formula	symmetry	functional	remark	result	experimental value
Cs2AgI5	#25	r2SCAN+rVV10	-	volume 44.1 Å³ per atom	-
Li2HfN2	#164	HSE	-	calculated least direct gap 3.88 eV; density 7.43 g/cm³	-
Ca3Tl5	Cmcm	r2SCAN+rVV10, from the Fermi surface	-	mean plasma frequency 3.34 eV	-
HoBiTe3	#161	r²SCAN	4f moments left out	magnetic moment 0.00 μB per atom	-
Ga2GeO5	#15	HSE	-	calculated least direct gap 4.01 eV	-
B20 cobalt monosilicide	#198	r2SCAN, Reuss's bound at 300 K	-	Reuss bulk modulus at 300 K by r2SCAN 234.4 GPa	bulk modulus = 207 GPa
Ti2AlN MAX phase	-	PBEsol, fully quasi-harmonic	-	mean linear thermal expansion at 300 K in the full quasi-harmonic approximation by PBEsol 7.6 10⁻⁶/K	linear thermal expansion coefficient = 8.8 10⁻⁶/K (211 MAX phase, polycrystal, dilatometry)
Gd2MgFeO6	R-3	r2SCAN+U	-	formation energy -2.91 eV per atom	-
KCrS	P4/nmm	r²SCAN	-	largest atomic moment 3.65 μB; magnetisation 0.00 T; lead of parallel spins over the best other order -506 meV per magnetic atom	-
NaCl-type lanthanum monotelluride	-	r²SCAN	-	density 6.46 g/cm³; energy above competing phases -105 meV/atom; cohesive energy 4.94 eV/atom; states at Fermi level 0.71 per eV per atom	density = 6.68 g/cm³ (cubic, theoretical density)
CaPd2Ge2	#139	r2SCAN, for the best-conducting or the mean polarisation	-	energy of the lowest plasmon for the best-conducting or the mean polarisation 14.42 eV	-
KMgP	P4/nmm	r²SCAN	-	static permittivity behind the polarons 10.2	-
LiInGe2Se4	C2/m	HSE	-	calculated least direct gap 1.09 eV	-
Na2MgNi3O8	C2/m	r2SCAN+U	-	formation energy -1.37 eV per atom	-
Li6PCl3	#156	GGA-PBE	-	volume 19.2 Å³ per atom	-
ScAlCO	R-3m	optB86b-vdW	-	volume 11.6 Å³ per atom	volume = 11.55 Å³/atom (293 K, diffraction)
CaNiN (calcium nickel nitride)	#187	r2SCAN+rVV10	-	formation energy -0.60 eV per atom	-
Ti2SeS2	#12	r²SCAN	-	density 4.27 g/cm³; cohesive energy 5.08 eV/atom; states at Fermi level 0.489 per eV per atom	-
CuSn2	#205	r²SCAN	-	volume 22.3 Å³ per atom	-
MgCd2P2	#164	r2SCAN+rVV10	-	formation energy -0.31 eV per atom	-
Mg2P2Se6	#148	HSE06+D3	-	magnetic moment 0.00 μB per atom	-
LuMgPd	#189	r²SCAN	-	magnetic moment 0.00 μB per atom	-
ZrRuSb	#216	anisotropic Eliashberg theory in r2SCAN	-	superconducting temperature by anisotropic Eliashberg theory in r2SCAN 7.5 K	-
CdHf(CN2)3	#188	DD-r2SCANH with spin-orbit coupling	-	calculated band gap 4.44 eV	-